formula, symmetry, expt., method, mean atomic volume [Å3/atom]
B2 O6 S1, C2, -, r2SCAN+rVV10, 10.7
Br6 Ga1 In2 Sc1, Fm-3m, -, r²SCAN, 34.1
PbFCl-type CaHCl, P4/nmm, volume = 16.96 Å³/atom (diffraction), r2SCAN+rVV10, 16.4
Na3 O4 P1, P-43n, -, r²SCAN, 12.8
As1 O3 Tl1, Pma2, -, HSE06, 19.1
Ca1 Cd2 Mg2, P4/mbm, -, r²SCAN, 24.4
Ba5O4(O2), Cm, -, r²SCAN, 20.2
Al1 Cs1 H4, I41/amd, -, r²SCAN, 19.0